{"compound": "Sc2S2Te", "space_group": "Immm, no. 71", "method": "HSE06", "volume [Å³/atom]": 25.1}
{"compound": "RuCo3GeSi3", "space_group": "R3, no. 146", "system": "ε_biax = -3% in the (0001) plane", "method": "LDA", "remark": "doubtful", "volume [Å³/atom]": 11.0}
{"compound": "MgCdZnHgSe4", "space_group": "Pmm2, no. 25", "method": "PBEsol+D3(BJ)", "volume [Å³/atom]": 25.5}
{"compound": "SrIrCo", "space_group": "Imma, no. 74", "method": "SevenNet-0 (machine-learned potential)", "volume [Å³/atom]": 18.3}
{"compound": "C18H10Cl2O2S2", "space_group": "P-1, no. 2", "observed": "volume = 11.20 Å³/atom (130 K, diffraction)", "method": "HSE06+D3", "volume [Å³/atom]": 11.5}
{"compound": "Sr3FeRuO8", "space_group": "R3m", "method": "PBEsol", "remark": "doubtful", "volume [Å³/atom]": 13.9}
{"compound": "RuCoNiSi6", "space_group": "Imm2, no. 44", "method": "r2SCAN", "volume [Å³/atom]": 13.4}
{"compound": "InBPSb", "space_group": "P3m1, no. 156", "system": "uniaxial strain ε = -1.2% along [1-100]", "method": "PBEsol", "volume [Å³/atom]": 21.3}
{"compound": "Fe2AsBr", "space_group": "R3m, no. 160", "method": "PBEsol", "remark": "not the ground state", "volume [Å³/atom]": 16.5}
{"compound": "Fe5Co6In", "space_group": "Immm, no. 71", "system": "ε_biax = -1.6% in the (001) plane", "method": "PBEsol", "volume [Å³/atom]": 11.4}
{"compound": "CuAgAsO3", "space_group": "Pc", "method": "r2SCAN", "volume [Å³/atom]": 12.8}
{"compound": "Mg2Ge2P3As", "space_group": "C2, no. 5", "method": "r2SCAN", "volume [Å³/atom]": 22.7}
{"compound": "Hf4NiPd7Pb4", "space_group": "P-43m, no. 215", "method": "HSE06", "volume [Å³/atom]": 18.0}
{"compound": "ScRh4In3", "space_group": "Pmmm", "system": "+3% uniaxial strain along [010]", "method": "r2SCAN", "volume [Å³/atom]": 16.7}
{"compound": "BaSbO3", "space_group": "C2/m, no. 12", "method": "r2SCAN", "volume [Å³/atom]": 15.2}
{"compound": "PtAgRu6", "space_group": "P4/mmm, no. 123", "method": "SevenNet-0 (machine-learned potential)", "volume [Å³/atom]": 14.7}